Task: estimate the DFT (LDA) result for W2S3Se (P3m1) (at 4.5 GPa).
Answer: theoretical band-gap energy 0.49 eV

Measurements on TaYO4 (phase not stated) at ambient pressure find an optical gap of 5.0 eV (luminescence excitation spectrum).
Q: What does GW (G0W0 from PBE) give for TaYO4 (P-4m2) (at 12 GPa)?
A: The theoretical band-gap energy is 3.54 eV.

As measured, BaSe (Fm-3m) has a band gap of 3.58 eV.
Task: estimate the HSE06@PBE result for NaCl-type BaSe.
Answer: theoretical band-gap energy 2.81 eV

Q: What does DFT (LDA) give for Fe3Co2 (Fmmm) (+0.75% biaxial strain in the (001) plane)?
A: The theoretical band-gap energy is 0.00 eV.

Q: What does HSE06@PBE give for PbBaAsI (Pmm2)?
A: The theoretical band-gap energy is 0.55 eV.

Task: estimate the DFT-PBE result for Ti4CN3 (R-3m).
Answer: theoretical band-gap energy 0.00 eV

Q: What does PBE0@PBE give for ordered Ba0.75Sr0.25O (Pm-3m) (+2.25% shear strain between [110] and [001])?
A: The theoretical band-gap energy is 4.40 eV.

Task: estimate the HSE06@PBE result for ordered Na0.5Li0.5S (P63/mmc).
Answer: theoretical band-gap energy 1.98 eV

As measured, GeO2 (rutile, P42/mnm) has a band gap of 4.68 eV (10 K, optical absorption).
Task: estimate the PBE0@PBE result for GeO2 (Cc).
Answer: theoretical band-gap energy 5.77 eV

Q: What does HSE06@PBE give for GeSi3 (R3m) (+4.5% biaxial strain in the (0001) plane) (remark: doubtful: a single step from semilocal orbitals may not be sound here)?
A: The theoretical band-gap energy is 0.32 eV.

Q: What does HSE06@PBE give for Rb2TeO3 (C2/m) (-1% biaxial strain in the (010) plane)?
A: The theoretical band-gap energy is 4.82 eV.

Task: estimate the DFT-PBE result for PtIrTi2Si4 (Pm) (-3% biaxial strain in the (100) plane).
Answer: theoretical band-gap energy 0.00 eV

When unstrained SnSe (B29, Pnma) is measured, the band gap is 0.88 eV.
Q: What does DFT (LDA) give for β-SnSe (-1% biaxial strain in the (010) plane)?
A: The theoretical band-gap energy is 0.00 eV.

Q: What does GW (G0W0 from PBE) give for ordered W0.25Mo0.75S0.75Te1.25 (Pm) (at 4 GPa)?
A: The theoretical band-gap energy is 0.75 eV.

Q: What does DFT-PBE give for a 2D form of GaS?
A: The theoretical band-gap energy is 2.57 eV.

Q: What does HSE03 give for ordered BaHf0.5Zr0.5O3 (P4/mmm)?
A: The theoretical band-gap energy is 4.61 eV.

Task: estimate the revPBE result for VTi2 (P-6m2).
Answer: theoretical band-gap energy 0.00 eV

Experiment gives unstrained TlBr (CsCl type, Pm-3m) a band gap of 2.68 eV.
Q: What does B3PW91 give for CsCl-type TlBr (Pm-3m) (on the lattice of TlCl)?
A: The theoretical band-gap energy is 2.71 eV.

Task: estimate the WC result for Mo6GaSb (Pm-3).
Answer: theoretical band-gap energy 0.00 eV

Task: estimate the DFT-PBEsol result for YbMn2SbBi (P3m1) (+1.6% uniaxial strain along [0001]) (remark: 4f levels left out).
Answer: theoretical band-gap energy 0.00 eV

Task: estimate the DFT-HSE06 result for CuPt-ordered InP0.5As0.5 (-1.5% biaxial strain in the (10-10) plane).
Answer: theoretical band-gap energy 0.86 eV

Measurements on unstrained SiC (3C, F-43m) find a band gap of 2.23 eV (300 K).
Task: estimate the MS2 result for 3C-SiC (F-43m) (+1% biaxial strain in the (001) plane).
Answer: theoretical band-gap energy 1.51 eV

Task: estimate the r2SCANh result for CuPb2O2Br (R-3m).
Answer: theoretical band-gap energy 2.66 eV

Task: estimate the DFT-PBEsol result for Al2BiLaO6 (R32) (+2% biaxial strain in the (0001) plane).
Answer: theoretical band-gap energy 2.58 eV

Q: What does PBE0 give for ordered Ge0.75Si0.25 (P3m1)?
A: The theoretical band-gap energy is 1.52 eV.

Q: What does DFT (LDA) give for TiSiO4 (I41md)?
A: The theoretical band-gap energy is 1.49 eV.

Q: What does r2SCAN+D3(BJ) give for Hf2TiSe4Te2 (P3m1) (+2.4% biaxial strain in the (0001) plane, other dimensions held)?
A: The theoretical band-gap energy is 0.00 eV.

Q: What does DFT (LDA) give for a 2D form of CdGeI6?
A: The theoretical band-gap energy is 0.30 eV.

Q: What does DFT-HSE06 give for ordered W0.5Mo0.5O2 (Cmmm)?
A: The theoretical band-gap energy is 0.00 eV.

As measured, unstrained MgO (magnesia, Fm-3m) has a band gap of 7.8 eV.
Q: What does GW (G0W0 from PBE) give for MgO (Fm-3m) (+1.5% uniaxial strain along [110], other dimensions held)?
A: The theoretical band-gap energy is 6.65 eV.

Q: What does revPBE give for ordered ScIn0.5Ga0.5O3 (R3) (-2% uniaxial strain along [0001])?
A: The theoretical band-gap energy is 3.40 eV.

Q: What does DFT-HSE06 give for ordered Mg0.5Cd0.5Se0.5Te0.5 (Pmm2)?
A: The theoretical band-gap energy is 2.09 eV.